{"compound": "Na2MgH4", "space_group": "I4/mmm", "method": "HSE06", "remark": "without LO-TO splitting", "highest optical phonon frequency at Γ [cm^-1]": 1501}
{"compound": "monoclinic Au8Ag3", "space_group": "C2/m", "method": "EAM (force field)", "remark": "without LO-TO splitting", "highest optical phonon frequency at Γ [cm^-1]": 153}
{"compound": "cubic Ba2IrPtSe6", "space_group": "Fm-3m", "method": "MACE-MPA-0 (machine-learned potential)", "remark": "without LO-TO splitting", "highest optical phonon frequency at Γ [cm^-1]": 189}
{"compound": "trigonal Ti4Si2CN", "space_group": "P-3m1", "method": "MACE-MPA-0 (machine-learned potential)", "remark": "without LO-TO splitting", "highest optical phonon frequency at Γ [cm^-1]": 552}
{"compound": "monoclinic Co3PtNi4", "space_group": "Cm", "method": "EAM (force field)", "remark": "without LO-TO splitting", "highest optical phonon frequency at Γ [cm^-1]": 308}
{"compound": "monoclinic C16H8Br2As2O2", "space_group": "P2_1/c", "method": "r2SCAN+D3(BJ)", "remark": "doubtful: the cells may differ in a second way, such as a distortion that only some of them made, so their differences needn't come from the stated change; without LO-TO splitting", "highest optical phonon frequency at Γ [cm^-1]": 3630}
{"compound": "tetragonal BaIn6Si2", "space_group": "P4/mmm", "method": "PBEsol", "remark": "without LO-TO splitting", "highest optical phonon frequency at Γ [cm^-1]": 389}
{"compound": "orthorhombic RbGaTe2", "space_group": "Ama2", "method": "PET-MAD-S 1.6 (machine-learned potential)", "remark": "without LO-TO splitting", "highest optical phonon frequency at Γ [cm^-1]": 240}
{"compound": "tetragonal SrLaGaO4 (strontium lanthanum gallate)", "space_group": "I4mm", "method": "r2SCAN", "remark": "without LO-TO splitting", "highest optical phonon frequency at Γ [cm^-1]": 653, "experimental value": "SrLaGaO4 (alloy, I4/mmm): highest zone-centre phonon = 663.2 cm⁻¹ (300 K, infrared reflectance fit)"}
{"compound": "orthorhombic PbHg2SSe2", "space_group": "Cmc2_1", "method": "r2SCAN", "remark": "without LO-TO splitting", "highest optical phonon frequency at Γ [cm^-1]": 251}
{"compound": "trigonal FeCo4Pd", "space_group": "P3m1", "method": "EAM (force field)", "remark": "without LO-TO splitting", "highest optical phonon frequency at Γ [cm^-1]": 306}
{"compound": "orthorhombic Ta4IrMg3", "space_group": "Pmmm", "method": "PBEsol", "remark": "doubtful: it relaxed to a cell whose proportions differ from the given one's by over 8%; without LO-TO splitting", "highest optical phonon frequency at Γ [cm^-1]": 343}
{"compound": "Ir4Zn3Sn", "space_group": "I4/mmm", "method": "LDA", "remark": "without LO-TO splitting", "highest optical phonon frequency at Γ [cm^-1]": 240}
{"compound": "tetragonal Sc4PtAg3", "space_group": "P4/mmm", "method": "PBEsol", "remark": "without LO-TO splitting", "highest optical phonon frequency at Γ [cm^-1]": 249}
{"compound": "trigonal MgCd2Se3", "space_group": "P3m1", "system": "lattice parameters set to MgCd2S3 values", "method": "PBEsol", "remark": "without LO-TO splitting", "highest optical phonon frequency at Γ [cm^-1]": 343}
{"compound": "Zn2SbMn3O8", "space_group": "R-3m", "method": "PBEsol", "remark": "not the ground state; without LO-TO splitting", "highest optical phonon frequency at Γ [cm^-1]": 590}
{"compound": "Cu3ClI2", "space_group": "Imm2", "method": "PBEsol", "remark": "without LO-TO splitting", "highest optical phonon frequency at Γ [cm^-1]": 228}
{"compound": "hexagonal MoO3 (molybdic oxide)", "space_group": "P6/mmm", "method": "MACE-MPA-0 (machine-learned potential)", "remark": "without LO-TO splitting", "highest optical phonon frequency at Γ [cm^-1]": 706, "experimental value": "MoO3 (orthorhombic alpha, Pnma): highest zone-centre phonon = 994 cm⁻¹ (powder, micro-Raman)"}
{"compound": "tetragonal Ga4AlAs5", "space_group": "I-4", "system": "(001) in-plane biaxial strain of +1.5%, no out-of-plane cell relaxation", "method": "r2SCAN", "remark": "without LO-TO splitting", "highest optical phonon frequency at Γ [cm^-1]": 339}
{"compound": "monoclinic Cu2Li2MoO4", "space_group": "C2/m", "method": "PBEsol", "remark": "without LO-TO splitting", "highest optical phonon frequency at Γ [cm^-1]": 598}
{"compound": "tetragonal BaRu2SbP", "space_group": "I4mm", "method": "PBEsol", "remark": "without LO-TO splitting", "highest optical phonon frequency at Γ [cm^-1]": 368}
{"compound": "NbMo", "space_group": "Pm-3m", "system": "-3% uniaxial strain along [110]", "method": "PBEsol", "remark": "without LO-TO splitting", "highest optical phonon frequency at Γ [cm^-1]": 266}
{"compound": "cubic CdFeIr2", "space_group": "Fm-3m", "method": "PBEsol", "remark": "without LO-TO splitting", "highest optical phonon frequency at Γ [cm^-1]": 217}
{"compound": "tetragonal CdZrN2", "space_group": "I4_1/amd", "method": "PET-MAD-S 1.6 (machine-learned potential)", "remark": "without LO-TO splitting", "highest optical phonon frequency at Γ [cm^-1]": 511}